Calculated properties

## CaMn2As2 [P-3m1]
r2SCAN results
volume: 21.5 Å³ per atom

## Cr4As3 [Cm]
r2SCAN results
volume: 16.3 Å³ per atom
experiment: volume 15.15 Å³/atom (diffraction)

## TaTiAlC [P6_3/mmc], randomly mixed alloy
r2SCAN results
volume: 14.0 Å³ per atom

## Si2Se [Cmcm]
r2SCAN+rVV10 results
volume: 22.8 Å³ per atom

## LaZnPO [P4/nmm]
r2SCAN results
volume: 18.1 Å³ per atom

## h-BN [P6_3/mmc]
r2SCAN+rVV10 results
volume: 8.8 Å³ per atom
experiment: volume 9.04 Å³/atom (diffraction)

## MgxZn1−xSe (x = 0.104) [P6_3mc], randomly mixed alloy
r2SCAN+rVV10 results
volume: 22.8 Å³ per atom

## CaCu3MnTi3O12 [Im-3], randomly mixed alloy
r2SCAN+U results
volume: 9.9 Å³ per atom

## Au0.492Al0.508 [Fm-3m], random alloy
r2SCAN results
remark: The cell didn't keep the structure that is given, since its atoms moved up to 2.1 Å from their sites and it was strained by 7%, so its values are those of a distorted form
volume: 17.7 Å³ per atom

## Ti3Ga2O [P4_132]
r2SCAN results
volume: 13.2 Å³ per atom

## MoxTa1−xB (x = 0.733) [Cmcm], randomly mixed alloy
r2SCAN results
volume: 10.5 Å³ per atom

## Sr3Ga2As4 [C2/c]
r2SCAN+rVV10 results
volume: 26.7 Å³ per atom

## (CoxCu1−x)2MnSn (x = 0.75) [Fm-3m], randomly mixed alloy
r2SCAN results
volume: 13.7 Å³ per atom

## GeNb2O6 [Cc]
r2SCAN results
volume: 12.7 Å³ per atom

## In2V0.125Ti0.875O5 [Pnma], randomly mixed alloy
r2SCAN+U results
volume: 11.9 Å³ per atom

## Mo3SCl7 [P3m1]
r2SCAN+U+rVV10 results
volume: 23.7 Å³ per atom

## PbVSbO6 [P312]
r2SCAN results
volume: 13.7 Å³ per atom

## LaYRu [I4mm]
r2SCAN+rVV10 results
volume: 26.9 Å³ per atom

## ZnGa2SiAs4 [I-42m]
r2SCAN results
volume: 22.1 Å³ per atom

## Cu2CdGeTe2.5Se1.5 [I-42m], randomly mixed alloy
r2SCAN+rVV10 results
volume: 26.1 Å³ per atom

## Al3BC3 [R-3m], randomly mixed alloy
r2SCAN results
remark: The cell didn't keep the structure that is given, since its atoms lie 0.30 Å (rms) from their sites, so its values are those of a distorted form
volume: 10.4 Å³ per atom

## Sr3Ta4O12 [Im-3]
r2SCAN results
volume: 13.4 Å³ per atom

## TmAcWO6 [P312]
r2SCAN results
volume: 15.2 Å³ per atom

## Sr2Ca2P2O [I4/mmm]
r2SCAN results
volume: 23.5 Å³ per atom